Computed values

Formula	Space group	System	Method	Remark	Result	measured
InGaPAs	Pmm2	-3.6% uniaxial deformation along [001], cell otherwise fixed	HSE06 hybrid DFT	-	computed lowest direct bandgap 1.386 eV	-
SrPdF6	Fm-3m	+2% (001) biaxial strain	HSEsol	without LO-TO splitting	top zone-centre optical mode 639 1/cm	-
ScCuOS	P4/nmm	at 5 GPa	r2SCAN meta-GGA	without LO-TO splitting	top zone-centre optical mode 614 1/cm	-
V2Cu3Ir3	P-6m2	-	PET-MAD-S 1.6 (machine-learned potential)	without LO-TO splitting	top zone-centre optical mode 284 1/cm	-
K3AlGa2O6	C2/m	-	r2SCAN meta-GGA	-	Debye characteristic temperature from elastic data 586.5 K	-
Pt3Au2	P-3m1	-	PET-MAD-S 1.6 (machine-learned potential)	-	cell volume per atom 16.2 Å3/atom	-
zinc blende GaSb	-	+2% (001) biaxial strain, out-of-plane dimension fixed	PET-OMat-S (machine-learned potential)	-	energy relative to the unstrained structure 7.226 meV per atom; average in-plane stress (σxx + σyy)/2 (tensile > 0) 1.772 GPa	-
ZrHfSe4	C2/m	-	DFT-LDA	doubtful: it includes the strain energy of another functional's geometry	E_f -1.37 eV atom⁻¹	-
Cs2KRbTe2	P-4m2	-	r2SCAN meta-GGA	-	lattice parameter a 6.157 Å; c-axis length 8.705 Å; ρ_calc 3.249 g/cm3; average nearest-neighbor distance 3.763 Å	-
HfSi4C5	P3m1	-	DFT (PBEsol)	doubtful: the cell is unstable against strain in DFT	elastic stiffness constant C11 317.0 GPa; elastic stiffness constant C12 193.2 GPa; elastic stiffness constant C13 74.25 GPa; elastic stiffness constant C33 478.0 GPa; elastic stiffness constant C44 -1234 GPa	-
LaRu2Si2N	I4/mmm	-	PBEsol+DMFT	-	largest paramagnetic-state d-shell local moment at long times 0.065 Bohr magnetons; largest instantaneous d-electron local moment 1.421 Bohr magnetons; quasiparticle mass enhancement 1/Z 1.108	-
InAl3Sb2P2	P3m1	+1.5% [1-100] uniaxial strain	DFT (PBEsol)	without LO-TO splitting	top zone-centre optical mode 419 1/cm	-
FeRhAl2	P4/mmm	-	RPA@PBEsol	doubtful: it includes the strain energy of another functional's geometry	E_f -0.68 eV atom⁻¹	-
Na4SiCN4	C2/m	-	SCAN0	-	computed band gap 3.11 eV	-
Sr2CaFe3Si6	C2/m	-	optB86b-vdW	-	mean density of states in a window of roughly ±0.4 eV centred on EF 0.692 states/eV per atom	-
ZrTiRu2N4	Pmmm	-	HSEsol	-	maximum site-projected spin moment 0.243 Bohr magnetons	-
GaAl3N4	R3m	+2% (0001) biaxial strain, out-of-plane dimension fixed	HSE06 hybrid DFT	-	computed band gap 4.22 eV	Al0.75Ga0.25N (alloy, wurtzite, P63mc): band gap = 5.25 eV (film, 300 K, deep-UV photoluminescence)
Al2S2BrI	Pmm2	-	SG4	doubtful	CBM effective mass 0.42 m_0	-
KIF6	R-3	-	DFT (PBEsol)	-	softest optical mode frequency at q = 0 (negative if unstable) -41.38 1/cm; average electronic part of the relative permittivity 2.380; orientationally averaged refractive index in the long-wavelength limit 1.543; birefringence Δn (ne − no) 0.031	-
LaRh3Al2	P6/mmm	-	DFT (PBEsol)	-	mean density of states in a window of roughly ±0.2 eV centred on EF 0.542 states/eV per atom; polycrystalline shear modulus in the Voigt-Reuss-Hill approximation 77.47 GPa; Hill-averaged Young's modulus 198.2 GPa; elastic stiffness constant C11 251.9 GPa; elastic stiffness constant C12 76.18 GPa; elastic stiffness constant C13 107.5 GPa	-
AgZnIn2	Amm2	-	HSE06 hybrid DFT	doubtful: the k-mesh, or the interpolation on it, may be too coarse	mean density of states in a window of roughly ±0.2 eV centred on EF 0.297 states/eV per atom; average Fermi velocity 12.43 10⁵ m/s	-
In4NAs3	Pmm2	-	r2SCAN meta-GGA	-	cell volume per atom 24.6 Å3/atom	-
ReO3-type CaHfF6	-	-	HSE06 hybrid DFT	-	cell volume per atom 19.4 Å3/atom	-
SrPtP2	P2/m	at the lattice parameters of SrPtAs2	PET-OMAD-S (machine-learned potential)	without LO-TO splitting	top zone-centre optical mode 333 1/cm	-